Simulation summary

compound	space group	system	method	remark	result	measured
ordered Ge<sub>0.75</sub>Si<sub>0.25</sub>	P-6m2	-2% [0001] uniaxial strain	Tersoff (force field)	-	volume 21.7 Å³ per atom	-
BAlAs<sub>2</sub>	P-4m2	-	DFT-PBE	doubtful	mean electronic relative permittivity 11.50	-
Pb<sub>5</sub>Sn<sub>5</sub>S<sub>6</sub>Te<sub>4</sub>	Cm	+2.4% biaxial (100) strain at constant perpendicular cell length	PET-OMAD-S (machine-learned potential)	-	energy relative to the unstrained cell 9.511 meV/atom; mean in-plane stress, positive in tension 2.103 GPa	-
WAs<sub>2</sub>O<sub>7</sub>	P2<sub>1</sub>/c	+2.4% (010) biaxial strain	DFT-PBEsol	-	theoretical smallest direct gap 2.770 eV	-
SnCl<sub>4</sub> (tin(IV) chloride)	P2/c	-	PBE+D3(BJ)	-	lattice constant a 6.368 Å; lattice constant b 7.293 Å; lattice constant c 6.232 Å; density 3.149 g/cm³; mean distance to the nearest neighbour 2.420 Å; β of the conventional cell 108.3 °	-
In<sub>2</sub>GaPAs<sub>2</sub>	P3m1	-	DFT (r2SCAN)	-	bulk modulus 64 GPa	-
NaLiCl2	P4/mmm	-1.5% biaxial strain in the (001) plane	DFT-PBE	-	mean electronic relative permittivity 2.687; long-wavelength refractive index (mean over directions) 1.639; birefringence (extraordinary less ordinary index) 0.003	-
Ni<sub>6</sub>BSi<sub>2</sub>	P-62m	+1% (0001) biaxial strain	DFT-PBE	-	lattice constant a 6.196 Å; lattice constant c 2.808 Å; density 7.455 g/cm³; mean distance to the nearest neighbour 2.237 Å; shortest distance from Ni to its first shell of neighbours 2.067 Å; longest distance from Ni to its first shell of neighbours 2.808 Å	unstrained Ni6BSi2 (Fe2P type, P-62m): a = 6.105, c = 2.895 Å
Ta<sub>2</sub>NbN<sub>3</sub>	Pmm2	+1% [010] uniaxial strain	DFT-PBE	-	density of states within about 0.4 eV of the Fermi level 0.115 states/eV per atom	-
Cd2HgZn3Te6	P3m1	P3m1 order with 30% unlike pairs	DFT-PBEsol	-	density 6.165 g/cm³; mean distance to the nearest neighbour 2.700 Å; lattice constant a 4.431 Å; lattice constant c 43.95 Å	-
Si7Ge3Sn4	R3m	+2% biaxial strain in the (10-10) plane	DFT-PBEsol	-	density of states within about 0.4 eV of the Fermi level 0.149 states/eV per atom; energy relative to the unstrained cell 7.633 meV/atom; mean in-plane stress, positive in tension 2.434 GPa	-
ordered Ga<sub>0.625</sub>Al<sub>0.375</sub>N	Cm	+2.4% biaxial (001) strain at constant perpendicular cell length	DFT-PBE	-	electron effective mass 0.20 electron masses	-
Mg<sub>3</sub>CuO<sub>4</sub>	Pm-3m	-	DFT (r2SCAN)	-	density of states within about 0.2 eV of the Fermi level 0.170 states/eV per atom	-
ordered Sn<sub>0.75</sub>Si<sub>0.25</sub>O<sub>2</sub>	C2/m	in the Sn<sub>3</sub>GeO<sub>8</sub> lattice	PBE0@PBE	-	theoretical smallest direct gap 2.984 eV	-
NbN	Fm-3m	-	DFT-PBEsol	-	density of states within about 0.2 eV of the Fermi level 0.451 states/eV per atom; mean Fermi velocity 8.614 10⁵ m/s; shear modulus (Hill average) 141.8 GPa; Young's modulus (Hill average) 372.0 GPa; elastic constant C11 719.9 GPa; elastic constant C12 133.0 GPa	shear modulus 165 GPa (Voigt average of elastic constants measured by neutron scattering), Young's modulus 400 GPa (sound velocity), C11 608 GPa (295 K, neutron scattering), C12 134 GPa (295 K, neutron scattering)
GeSi5	P3m1	+1.5% biaxial strain in the (0001) plane	GFN1-xTB (tight binding)	-	lowest optical phonon at the zone centre (negative if imaginary) 73.40 cm⁻¹	-
MgCdZn<sub>4</sub>O<sub>6</sub>	R3	-	CHGNet 0.3.0 (machine-learned potential)	-	shear modulus (Hill average) 27.41 GPa; Young's modulus (Hill average) 75.95 GPa; elastic constant C11 151.6 GPa; elastic constant C12 100.5 GPa; elastic constant C13 85.65 GPa; elastic constant C33 149.3 GPa	-
AgCu<sub>2</sub>Sn	Amm2	-	DFT-PBEsol	-	longest distance from Cu to its first shell of neighbours 3.047 Å	-
ZrWN<sub>2</sub>	P3m1	in the TiWN<sub>2</sub> lattice	DFT-PBE	-	density of states within about 0.2 eV of the Fermi level 0.290 states/eV per atom	-
ordered HgS<sub>0.75</sub>Se<sub>0.25</sub>	P3m1	-	Stillinger-Weber (force field)	-	shear modulus (Hill average) 22.69 GPa; Young's modulus (Hill average) 60.85 GPa; elastic constant C11 96.01 GPa; elastic constant C12 50.33 GPa; elastic constant C13 45.38 GPa; elastic constant C33 100.2 GPa	-
AgH	P63mc	-	DFT-PBEsol	-	lowest optical phonon at the zone centre (negative if imaginary) 56.34 cm⁻¹; mean electronic relative permittivity 10.77; long-wavelength refractive index (mean over directions) 3.281	-
Be<sub>12</sub>Ni	I4/mmm	-	DFT-PBE	-	lowest optical phonon at the zone centre (negative if imaginary) 110.5 cm⁻¹	-
CaF2-type platinum dialuminide	-	-	DFT (r2SCAN)	-	volume 17.1 Å³ per atom	volume 17.20 Å³/atom (diffraction)
luzonite-type Ga<sub>0.75</sub>Al<sub>0.25</sub>As	-	-1.2% (001) biaxial strain	RPBE+D4	-	electron effective mass 0.08 electron masses	-